| Compound | Symmetry | Case | Functional | Gibbs free energy relative to the stable Pourbaix phases at 1.23 V and pH 7 [eV per atom] | Atomic fraction lost to dissolution or gas evolution at pH 7 and 1.23 V (excluding O and H) [%] | PBR based on oxygen-containing solid products (pH 7, 1.23 V) |
|---|---|---|---|---|---|---|
| Co3Ni13 | Im-3m | pH: 7 | a Pourbaix diagram (r2SCAN+rVV10, with tabulated energies of ions and oxides) | 2.53 | 81 | 0.5 |
| Nd2BiO2 | I4/mmm | pH: 7 | a Pourbaix diagram (r2SCAN, with tabulated energies of ions and oxides) | 1.64 | 67 | 0.4 |
| Pd3Ag5 | Cmmm | pH: 7 | a Pourbaix diagram (r2SCAN+rVV10, with tabulated energies of ions and oxides) | 0.51 | 62 | 0.6 |
| KBa2Nb3O9 | P-3m1 | pH: 7 | a Pourbaix diagram (r2SCAN, with tabulated energies of ions and oxides) | 0.29 | 50 | 0.6 |